langasite-type Sr3Fe3Si2SbO14, Ni at the Fe position (Ni_Fe), 1 in every 6 substituted by HSE (remark: not the ground state) → computed widest gap near the Fermi level 2.910 eV, computed gap between filled and empty levels 2.910 eV, net spin moment of the cell 28 μB, largest spin moment on one atom 4.022 μB
VCdI4, neutral vanadium vacancy (Vac_V) in a sheet, 36 atoms per supercell by HSEsol (remark: doubtful) → computed widest gap near the Fermi level 1.242 eV
wolframite-type NiMoO4, Zn at the Ni position (Zn_Ni), 1 in every 4 substituted by r2SCAN0 (remark: not the ground state) → computed widest gap near the Fermi level 4.246 eV, computed gap between filled and empty levels 4.246 eV, net spin moment of the cell 6 μB, largest spin moment on one atom 1.775 μB [expt.: undoped NiMoO4 (P2/c): band gap 1.7 eV (polycrystal, 295 K, optical reflectance edge)]
B1 AlN by WC → computed widest gap near the Fermi level 4.634 eV, computed gap between filled and empty levels 4.634 eV [expt.: AlN (2H, P63mc): band gap 6.2 eV (direct)]
M-carbon (C), neutral monovacancy (V_C) (site 3 of 4), 32 atoms per supercell by PBEsol0 (remark: doubtful) → computed widest gap near the Fermi level 1.778 eV, computed gap between filled and empty levels 1.778 eV [expt.: undoped C (diamond, Fd-3m): band gap 5.5 eV (bulk)]
orthorhombic AgCu2PS4 in Pmn2_1, Mn at the P position (Mn_P), 1 in every 4 substituted by r²SCAN → computed widest gap near the Fermi level 0.745 eV, computed gap between filled and empty levels 0.098 eV
orthorhombic RbAuSe in Cmcm, Hg at the Au position (Hg_Au), 1 in every 8 substituted by r²SCAN (remark: doubtful) → computed widest gap near the Fermi level 0.676 eV
delafossite CuGaO2 in R-3m, S at the O position (S_O), doped with 5.56% sulfur by HSE → computed widest gap near the Fermi level 2.384 eV, computed gap between filled and empty levels 2.384 eV [expt.: undoped CuGaO2 (R-3m): band gap 2.55 eV (powder, optical absorption)]
monoclinic Al5As2Sb3 in Cm, Ge at the Sb position (Ge_Sb) (site 2 of 2), 1 in every 9 substituted by r²SCAN → computed widest gap near the Fermi level 0.910 eV, computed gap between filled and empty levels 0.000 eV
Al4PAs3 in Amm2 by HSE06@PBE → computed widest gap near the Fermi level 1.971 eV, computed gap between filled and empty levels 1.971 eV
Hf3ZrS4Se4 in P2/m, neutral Se vacancy (next to 1 Hf and 2 Zr), 24-atom cell by HSE06+D3(BJ) (remark: doubtful: the moment doesn't fit the electron count, so bands are partly filled on this k-mesh) → computed widest gap near the Fermi level 0.350 eV, computed gap between filled and empty levels 0.000 eV, net spin moment of the cell 1.5 μB, largest spin moment on one atom 0.240 μB
monoclinic Mo4Se5Te3 in Cm, S at the Se position (S_Se) (site 1 of 5), doped with 20% sulfur by rVV10 → computed widest gap near the Fermi level 0.647 eV, computed gap between filled and empty levels 0.647 eV
gahnite (ZnAl2O4), Cr at the Al position (Cr_Al), 1 in every 8 substituted by HSE → computed widest gap near the Fermi level 5.258 eV, computed gap between filled and empty levels 5.258 eV, net spin moment of the cell 3 μB, largest spin moment on one atom 2.610 μB
rutile-type ZrO2 in P4_2/mnm by PBE0@PBE → computed widest gap near the Fermi level 6.306 eV, computed gap between filled and empty levels 6.306 eV [expt.: ZrO2 (phase not stated): band gap 5.8 eV]
K2FeC4O4 in Fddd, neutral C interstitial, 44-atom cell by DD-r2SCANH → computed widest gap near the Fermi level 4.584 eV, computed gap between filled and empty levels 4.584 eV
BaAgF5 in P-1 by LDA → computed widest gap near the Fermi level 4.078 eV, computed gap between filled and empty levels 1.300 eV